Computed values

Calculations on monoclinic ScInGaAlAs4 (space group Pm) (at a pressure of 2 GPa) with DFT-r2SCAN (remark: doubtful) yield a mean electron mass of 0.52 electron masses.

With DD-r2SCANH, we obtain for hexagonal N (space group P63/mmc) ((0001) biaxial strain, ε_∥ = +2%, ε_⊥ = 0) a calculated smallest direct gap of 14.76 eV. Experiment gives N2 (Pa-3) an optical gap of 8.5 eV (film, 6 K, VUV absorption).

With Stillinger-Weber (force field), we obtain for tetragonal Hg2SeTe (space group P-4m2) (P-4m2 configuration, 67% heteroatomic pairs) an energy relative to the P-4m2 order with 33% unlike pairs of -0.609 meV/atom.

With DFT-r2SCAN, we obtain for hexagonal MgHf2B6 (space group P6/mmm) (in the MgTi2B6 lattice) a bulk modulus of 329 GPa.